Computed values

ordered In₀.₅Al₀.₅N (P3m1) | PBEsol | volume 13 A^3/atom
CdSnTe2 (Cmmm) | SevenNet-l3i5 (machine-learned potential) | volume 31 A^3/atom
β-Si3N4 (P63/m), started as P63 | vdW-DF2 | volume 11 A^3/atom; vs expt.: volume = 10.39 Å³/atom (200 K, diffraction)
cubic diamond (carbon) | PBEsol | volume 6 A^3/atom; vs expt.: volume = 5.67 Å³/atom (303 K, diffraction)
AlB3As4 (C2/m) | rVV10 | volume 19 A^3/atom
MoW₂C₃ (P-6m2), -1% [11-20] uniaxial strain | PET-OMat-S (machine-learned potential) | volume 10 A^3/atom
ordered PbGe₀.₅Si₂.₅ (Cmm2), -0.8% [001] uniaxial strain | PBE | volume 25 A^3/atom
Ti2MoRu3 (P4/mmm) | PET-OMAD-S (machine-learned potential) | volume 14 A^3/atom
PtSnS₂Se₂ (P2/m) | LDA+SOC | volume 21 A^3/atom
Sc₃YP₄ (R-3m) | PBEsol | volume 19 A^3/atom
PdPtTe2 (P-3m1), +1.2% uniaxial strain along [1-100] | PBE | volume 23 A^3/atom
Pb₇S₄Se₃ (R-3m), R-3m-type order, 14% pairs of dissimilar atoms | PET-OMat-S (machine-learned potential) | volume 28 A^3/atom
NiCoHfSi₂ (F222), I-4m2 ordered phase | SevenNet-0 (machine-learned potential) | volume 14 A^3/atom
Na2Be3S4 (P-6m2), +1.2% biaxial strain in the (0001) plane | PBEsol | volume 20 A^3/atom
vacancy-ordered double perovskite caesium zirconium chloride | PET-OMat-S (machine-learned potential) | volume 35 A^3/atom; vs expt.: volume = 31.31 Å³/atom (diffraction)
HfKCsF₆ (P3m1), biaxial ε∥ = +2.4%, (0001) plane | PBEsol | volume 18 A^3/atom